Calculated properties

| Crystal | Symmetry | Functional | Remark | Volume per atom [Å^3/atom] | measured |
|---|---|---|---|---|---|
| CsSCN | Pnma | revTPSS | - | 28 | volume = 26.31 Å³/atom (diffraction) |
| Na3AlF6 | P21/c | DFT (PBEsol) | - | 12 | volume = 11.72 Å³/atom (diffraction) |
| LiCu3TiS4 | P-43m, #215 | DFT (PBEsol) | - | 18 | - |
| zinc-blende CuI | - | PET-OMATPES (a learned potential that was trained on r2SCAN), at its own relaxed structure and not DFT's | - | 27 | volume = 27.74 Å³/atom (diffraction) |
| TaCl5 | C2/m, #12 | MS2 | - | 31 | volume = 26.38 Å³/atom (193 K, diffraction) |
| α-BeCl2 | - | optB88-vdW | - | 22 | volume = 22.58 Å³/atom (diffraction) |
| beta-HfB2O5 | - | r2SCAN meta-GGA | - | 8 | - |
| MgCu2-type NdPt2 | - | optB88-vdW | - | 20 | volume = 18.98 Å³/atom (diffraction) |
| YNiGe3 | Cmmm, #65 | PBE0 | - | 18 | - |
| AsI3 | R-3, #148 | rVV10 | it relaxed far from the starting structure | 38 | volume = 40.19 Å³/atom (diffraction) |
| Pb7Bi4Se13 | C2/m, #12 | vdW-DF3-opt2 | - | 29 | volume = 28.80 Å³/atom (300 K, diffraction) |
| Bi2O2Se | I4/mmm, #139 | r2SCAN+D4 | - | 18 | volume = 18.49 Å³/atom (diffraction) |